r2SCAN run on Pt2CuZn in Fm-3m finished: DOS near EF (about ±0.2 eV) = 0.159 states/eV per atom, mean carrier speed at the Fermi energy = 10.75 10⁵ m/s, direction-averaged ωp = 5.917 eV, direction-averaged ρλ = 14.99 10⁻¹⁶ Ω m²
HSE06 run on Sr2HfZr2O8 in C2/m finished: mean separation ⟨d⟩ between hafnium and its 6 closest neighbors = 2.092 angstrom, mean separation ⟨d⟩ between zirconium and its 6 closest neighbors = 2.115 angstrom
MACE-MPA-0 (machine-learned potential) run on B2 ScRu finished: ω_max(Γ) of the simulation cell = 223.0 cm^-1
MACE-MPA-0+D3(BJ) (machine-learned potential) run on Nb3VO10 in Pm (remark: doubtful: the cell and its end members may not have kept one structure) finished: mixing enthalpy with respect to Pmmn V2O5 and Pmmn Nb2O5 = 6.604 meV per atom
PBEsol run on Rb2PdF6 in P-3m1 finished: lowest q = 0 optical phonon frequency ν_opt (minus sign if imaginary) = 63.90 cm^-1, average ε∞ = 2.528, isotropically averaged refractive index n(λ → ∞) = 1.590, birefringence (ne − no) = -0.046
r2SCANh run on TeS2 in C2 finished: theoretical bandgap energy = 1.9 eV
WC run on LaRu2SiAs in I4mm finished: DOS near EF (about ±0.2 eV) = 0.456 states/eV per atom
LDA run on Zr2CuAs4 in P-4m2 (remark: doubtful: it includes the strain energy of another functional's geometry) finished: formation energy from the elements = -0.7 eV per atom
MACE-MPA-0 (machine-learned potential) run on LaScGe2 in Amm2 finished: lowest q = 0 optical phonon frequency ν_opt (minus sign if imaginary) = 87.94 cm^-1
LDA run on H2Cl3 in Fdd2 finished: formation energy from the elements = -0.2 eV per atom
PBEsol run on Ti3TaGa2C2 in P3m1 finished: room-temperature resistivity = 28 uOhm cm
MACE-MPA-0 (machine-learned potential) run on Sc3Pt2Al in Immm finished: V/N = 19 Å^3/atom
HSE06 run on Co3Ni in Pm-3m finished: lowest q = 0 optical phonon frequency ν_opt (minus sign if imaginary) = 191.7 cm^-1
HISS run on RbK2ReO4 in I-4 finished: theoretical bandgap energy = 4.2 eV
AM05 run on Ag2SiS3 in Cc, -3% uniaxial deformation along [010], cell otherwise fixed finished: strain energy per atom = 6.123 meV per atom, uniaxial stress σ (positive in tension) = -3.143 GPa
PBEsol run on LaBiFe2O6 in R32 (remark: doubtful) finished: formation energy from the elements = -1.8 eV per atom
r2SCAN run on Ca4Co4BCSi2 in C2/m finished: V/N = 17 Å^3/atom
r2SCAN run on Ti2Si in P-62m finished: DOS near EF (about ±0.2 eV) = 0.526 states/eV per atom
GW (G0W0@r2SCAN) run on Sr2CN2BrI in Cm finished: theoretical lowest direct bandgap = 6.385 eV
HSE06 run on Nb3Au in Pm-3n, +1% biaxial (110) strain at constant perpendicular cell length finished: lowest q = 0 optical phonon frequency ν_opt (minus sign if imaginary) = 67.07 cm^-1
PET-OMAD-S (machine-learned potential) run on ramsdellite titanium(IV) oxide, P = 10 GPa (remark: without LO-TO splitting) finished: maximum zone-center phonon frequency (no LO-TO splitting) = 915 cm^-1 [measured: TiO2 (rutile, P42/mnm) at ambient pressure: highest zone-centre phonon 826 cm⁻¹ (B2g, highest Raman-active mode)]
PET-OMat-S (machine-learned potential) run on W3B2 in P4/mbm (remark: without LO-TO splitting) finished: maximum zone-center phonon frequency (no LO-TO splitting) = 586 cm^-1
HSE06 run on aluminium nitride (AlN) in F-43m finished: theoretical lowest direct bandgap = 5.603 eV [measured: AlN (F-43m): smallest direct gap 5.93 eV (film, spectroscopic ellipsometry)]
PBEsol run on Au2ZnSiSe2S2 in C2, cell parameters taken from Ag2ZnSiSe2S2 (remark: doubtful) finished: mean Au-site bond distance (CN = 4) = 2.598 angstrom